First-principles data

At the GW (G0W0 from r²SCAN) level, Na2UF8 in I4/mmm shows a computed band gap of 6.3 eV. According to HSE06, MnAsF2 in No. 11 has a computed band gap of 1.2 eV. At the GW (G0W0 from r²SCAN) level, sulvanite Cu3NbSe4 in P-43m shows a computed band gap of 2.3 eV. In the lab, it shows a band gap of 2.14 eV (powder, optical absorption). According to HSE06, BaTaNiS<sub>3</sub> in P2<sub>1</sub>/m has a computed band gap of 0.7 eV. At the GW (G0W0 from HSE06) level, Ca<sub>3</sub>Cu<sub>2</sub>Zn<sub>2</sub>P<sub>4</sub> in P-3m1 shows a computed band gap of 1.0 eV. At the HSE06 level, Rb2Hg3UBr6 in No. 12 shows a computed band gap of 1.8 eV. At the GW (G0W0 from r²SCAN) level, CuSiAsS in R3m shows a computed band gap of 1.1 eV. According to GW (G0W0 from r²SCAN), Cu<sub>2</sub>CdSiSeS<sub>3</sub> in Cm has a computed band gap of 2.1 eV. At the HSE06 level, KCm<sub>2</sub>F<sub>8</sub> in C2/m shows a computed band gap of 0.1 eV. According to HSE06, a random mixed crystal of Zn<sub>0.35</sub>Cd<sub>0.65</sub>SnAs<sub>2</sub> in I-42d has a computed band gap of 0.4 eV. According to HSE06, Sr<sub>3</sub>Ce<sub>2</sub>UN<sub>6</sub> in C2/m has a computed band gap of 0.5 eV. At the HSE06 level, TlLaSnBr<sub>6</sub> in P-31c shows a computed band gap of 3.8 eV. At the GW (G0W0 from r²SCAN) level, NbVO<sub>4</sub> in I4<sub>1</sub>md shows a computed band gap of 0.8 eV. At the GW (G0W0 from r²SCAN) level, FeGa3 in P42/mnm shows a computed band gap of 0.7 eV. At the r²SCAN level, Rb<sub>2</sub>AmO<sub>3</sub> in C2/m shows a computed band gap of 0.6 eV. At the HSE06 level, TlMn3O8 in C2/m shows a computed band gap of 0.1 eV.